DFT results

PBE+D3(BJ) gives ZrTe2O8 in P-3m1 (remark: doubtful) a calculated VBM–CBM gap of 2.58 eV.
rSCAN predicts that GeSi2 in P-3m1, #164 (+1.2% uniaxial strain along [1-100]) (remark: doubtful: the k-points may have missed a band edge, or a crossing of bands) has a calculated VBM–CBM gap of 0.76 eV.
r²SCAN+D3(BJ) predicts that ZnTeCl in P21/m, #11 has a calculated VBM–CBM gap of 0.00 eV.
PBE0@PBE predicts that a nanosheet of BiSbS3 has a calculated VBM–CBM gap of 2.47 eV.
LDA gives ScGaN2 in P-4m2 a calculated VBM–CBM gap of 2.08 eV.
PBE0@PBE gives InGa2N3 in Cm, #8 (-2% biaxial strain in the (100) plane) a calculated VBM–CBM gap of 2.31 eV.
GGA-PBE gives a sheet of ScGe2SbS5 (+0.5% biaxial strain in its plane) a calculated VBM–CBM gap of 0.89 eV.
PW91 gives RbLaZr2O6 in Amm2 a calculated VBM–CBM gap of 3.12 eV.
PBE0 predicts that MgZnV2F10 in C2, #5 has a calculated VBM–CBM gap of 4.12 eV.
GGA-PBE predicts that hcp gold in P63/mmc, #194 (+1.6% biaxial strain in the (11-20) plane) has a calculated VBM–CBM gap of 0.00 eV. In experiments on unstrained Au (Fm-3m), the band gap is 0 eV (a metal, no gap).
optB88-vdW predicts that Li2TaNbO6 in R-3, #148 has a calculated VBM–CBM gap of 2.80 eV.
WC gives Hf2SnGeO8 in Cmmm (-0.75% biaxial strain in the (010) plane) a calculated VBM–CBM gap of 2.09 eV.
GGA-PBE gives Sc2InAlN4 in Cm, #8 (at 2.5 GPa) a calculated VBM–CBM gap of 1.33 eV.
HSE06@PBE predicts that Ba3B2As4 in P212121, #19 (-2% biaxial strain in the (010) plane) has a calculated VBM–CBM gap of 1.74 eV.
vdW-DF-cx predicts that Ga3AlN2AsP in Cm (+0.75% biaxial strain in the (010) plane) has a calculated VBM–CBM gap of 0.00 eV.
GGA-PBEsol gives Ge3Si11 in Imm2, #44 (+3% uniaxial strain along [100], other dimensions held) a calculated VBM–CBM gap of 0.16 eV.
GGA-PBEsol predicts that hafnium oxide in Pca21, #29 has a calculated VBM–CBM gap of 4.33 eV. Experimentally, HfO2 (monoclinic, P21/c) has a band gap of 5.7 eV.
r²SCAN predicts that LaAsP2 in C2/m, #12 (-3% biaxial strain in the (010) plane) has a calculated VBM–CBM gap of 0.00 eV.
PBE0@PBE predicts that Y2HfSiO7 in Cm, #8 (+1% uniaxial strain along [001]) has a calculated VBM–CBM gap of 7.25 eV.
LDA predicts that ScBAlN3 in P3m1 has a calculated VBM–CBM gap of 0.25 eV.
GGA-PBE predicts that Ba2SrHfTi2O9 in Cmmm, #65 (+1% biaxial strain in the (001) plane) has a calculated VBM–CBM gap of 2.08 eV.
GGA-PBEsol gives Ga2AsP in P3m1 a calculated VBM–CBM gap of 0.89 eV. Experiment gives Ga2AsP (alloy, F-43m) a band gap of 2.0 eV (300 K).
HSE06@PBE predicts that tetragonal bismuth oxybromide in P4/nmm, #129 has a calculated VBM–CBM gap of 3.07 eV. Experiment gives it a band gap of 2.7 eV.
r²SCAN+rVV10 gives a nanosheet of vanadium(III) oxychloride (+2% biaxial strain in its plane) a calculated VBM–CBM gap of 0.28 eV.
HSE06@PBE gives PbFCl-type BaFCl a calculated VBM–CBM gap of 6.87 eV.
GW (G0W0 from PBE) predicts that cesium lithium chromate in F-43m, #216 has a calculated VBM–CBM gap of 5.80 eV.
GLLB-SC gives CsNaCl2 in R-3m, #166 (+1.5% biaxial strain in the (0001) plane) a calculated VBM–CBM gap of 8.95 eV.
PBE0 predicts that CaPbPI in Pmm2, #25 (remark: doubtful: the step to a band edge, which was taken from another method's bands, may not hold here) has a calculated VBM–CBM gap of 1.12 eV.
PBE+D3(BJ) predicts that GeSi3O8 in C2 (+1.6% biaxial strain in the (001) plane) has a calculated VBM–CBM gap of 4.98 eV.
HSE06@PBE predicts that Cs6Se2ICl in P-6m2 has a calculated VBM–CBM gap of 2.56 eV.
GGA-PBE predicts that a nanosheet of Bi4Sb2Te9 has a calculated VBM–CBM gap of 0.82 eV.
HSE06 gives WMoSe4 in P-6m2, #187 (+3.6% biaxial strain in the (0001) plane, other dimensions held) a calculated VBM–CBM gap of 0.93 eV. As measured, Mo0.5W0.5Se2 (monolayer, P63/mmc) has an optical gap of 1.57 eV (monolayer, 300 K, photoluminescence).